First-principles data

Pb2ZrSnO6 (Pmm2), +1.5% uniaxial strain along [100], other dimensions held / GGA-PBE / energy relative to the unstrained structure: 1.989 meV per atom / stress along the uniaxial loading direction (positive for tension): 3.221 GPa
Co4GeSi3 (R3), -1.5% biaxial strain in the (0001) plane / GGA-PBE / energy relative to the unstrained structure: 6.321 meV per atom / average in-plane stress (tensile positive): -5.955 GPa
GeSi₆C₇ (R3m, no. 160), +0.5% strain applied along the [112̄0] axis / PET-OMAD-S (machine-learned potential) / energy relative to the unstrained structure: 0.327 meV per atom / stress along the uniaxial loading direction (positive for tension): 2.041 GPa
zinc-blende indium(III) phosphide, +2% (001) biaxial strain / GGA-PBE / theoretical density: 4.495 g/cc / mean NN distance: 2.597 Å / shortest P–neighbor distance in the first coordination shell: 2.597 Å / maximum distance from P to its first-shell neighbors: 2.597 Å / out-of-plane strain ε_⊥ for the (001) orientation: -2.139 % [experimental value: unstrained InP (cubic, F-43m): density 4.79 g/cm³]
AlN (P63/mmc), at 1.5 GPa / rev-vdW-DF2 / direction-averaged hole mass m_h (harmonic mean): 1.795 m_0
FeCo3Ni (R3m) / LDA / calculated electronic band gap: 0.00 eV
tantalum(IV) sulfide (TaS₂), freestanding sheet / r²SCAN / work function: 5.13 eV
HfZr₂NbO₈ (P4̄2m, no. 111), under an applied pressure of 7.5 GPa / GGA-PBEsol / average volume per atom: 10.5 Å^3/atom
Ga₂Al₃P₅ (I4̄m2, no. 119), under an applied pressure of 1.5 GPa / BLYP+D3(BJ) / calculated smallest direct gap: 1.794 eV
InGaSe₃, freestanding sheet, +1% in-plane uniaxial strain perpendicular to the shortest lattice vector / GGA-PBEsol (remark: doubtful) / ionization potential (IP): 6.07 eV
Zr3TiO8 (P-43m) / GGA-PBEsol (remark: without LO-TO splitting) / maximum zone-center phonon frequency (no LO-TO splitting): 725 cm-1
Gd₃Ni₇BC (P6₃/mmc, no. 194) / PBE+U / largest atomic spin magnetic moment: 6.950 μ_B
ω-tungsten diboride / MACE-MPA-0 (machine-learned potential) / G_VRH: 188.3 GPa / E_VRH: 473.9 GPa / c11: 611.2 GPa / c12: 164.5 GPa / c13: 200.8 GPa / c33: 587.6 GPa
RbGa3 (I-4m2), -2.4% biaxial strain in the (100) plane / SevenNet-0+D3(BJ) (machine-learned potential) / average volume per atom: 24.4 Å^3/atom
high-temperature clinoenstatite (magnesium metasilicate), -1% (010) biaxial strain / GGA-PBE / lattice constant a: 9.417 Å / b-axis lattice constant: 9.008 Å / unit cell dimension c: 5.006 Å / theoretical density: 3.223 g/cc / mean NN distance: 1.708 Å / shortest O–neighbor distance in the first coordination shell: 1.601 Å [experimental value: unstrained MgSiO3 (enstatite, Pbca): density 3.19 g/cm³ (initial density before shock)]
Mo₆AlGe (Pm3̄, no. 200) / GGA-PBE / theoretical density: 9.186 g/cc / mean NN distance: 2.553 Å / lattice constant a: 4.961 Å / avg. NN distance at the Ge site (12 neighbors): 2.773 Å
K₅LiS₃ (P6̄2m, no. 189) / B3LYP / calculated smallest direct gap: 2.969 eV
Sc₂InAlN₄ (Cmmm, no. 65) / GGA-PBE / average volume per atom: 11.2 Å^3/atom
HfZr3O8 (P-4m2) / GGA-PBE (remark: doubtful: it includes the strain energy of another functional's geometry) / E_f: -3.41 eV atom⁻¹
VCuI₂F (C2/m, no. 12) / HSE06 / largest atomic spin magnetic moment: 2.113 μ_B
InAlN₂ (P3m1, no. 156) / HSE06@PBE / calculated smallest direct gap: 1.916 eV [experimental value: Al0.5In0.5N (alloy, wurtzite, P63mc): optical gap 2.56 eV (film, sputtered on sapphire, degenerate n-type 10^20-10^21 cm-3, Burstein-Moss shifted)]
Na₃AuI₄ (R3̄m, no. 166) / PBE0+D3(BJ)-ATM / calculated electronic band gap: 3.17 eV
fcc nickel / LDA / c12: 229.4 GPa / c44: 172.9 GPa / largest atomic spin magnetic moment: 0.615 μ_B [experimental value: C12 150 GPa (10 MHz pulse-echo), C44 122 GPa (single crystal, 298 K, zero magnetic field), ordered moment 0.6 μB (fcc, for Ni, 0 K, neutron diffraction)]
caesium peroxide (CsO) (Immm, no. 71) / GGA-PBEsol / total (electronic + ionic) dielectric constant: 7.7